Task: estimate the r²SCAN+rVV10 result for GaZnAsS [R3m, rhombohedral].
Answer: fully quasi-harmonic mean linear thermal expansivity at T = 300 K computed with r2SCAN 7.2 ppm/K, proportion of the positive part of the thermal expansion coefficient α at 300 K cancelled by phonons with Grüneisen parameter γ < 0, from the r2SCAN functional 9 % and (∂T/∂P)_S at 300 K (r2SCAN+vdW) 3.49 K/GPa

Task: estimate the HSE06 result for rucklidgeite (Bi2PbTe4).
Answer: calculated smallest valence-to-conduction band separation at the same k-point 0.78 eV

Q: What does r2SCAN give for ordered Ga0.5Al0.5Te [P-6m2, hexagonal]?
A: The mass density is 4.52 g cm⁻³, the energy above the convex hull of competing phases is 16 meV atom⁻¹ and the atomisation energy per atom is 3.20 eV/atom.

Q: What does r2SCAN give for Pd6FeTa [P4/mmm, tetragonal]?
A: The mass density is 12.27 g cm⁻³, the energy above the convex hull of competing phases is -16 meV atom⁻¹, the atomisation energy per atom is 4.99 eV/atom and the N(E_F) is 0.35 per eV per atom.

Task: estimate the r2SCAN result for Zn12Sc [I4/mmm, tetragonal].
Answer: mean atomic volume 14.7 Å3/atom
Experimentally, it has a volume of 15.36 Å³/atom (diffraction).

Q: What does G0W0@r²SCAN give for Li2Si [R-3m, rhombohedral]?
A: The inelastic lifetime τ of 2 eV electrons in the G0W0 approximation is 5.6 fs, the λ_IMFP of electrons at an energy of 2 eV (G0W0) is 2.9 nm, the λ_IMFP of electrons at an energy of 5 eV (G0W0) is 1.1 nm, the G0W0 hole lifetime at 2 eV is 5.4 fs and the hole λ_inel (2 eV, G₀W₀) is 2.0 nm.

Task: estimate the HSE06 result for FeP4 [C2221].
Answer: calculated smallest valence-to-conduction band separation at the same k-point 2.18 eV
As measured, FeP4 (monoclinic, P21/c) has a band gap of 0.32 eV (300 K, thermal gap, twice the resistivity activation energy, resistivity vs temperature).

Task: estimate the r2SCAN result for the (10-14) face of Ta2LaSrO3N3 [R32, rhombohedral].
Answer: surface formation energy 1.49 J/m^2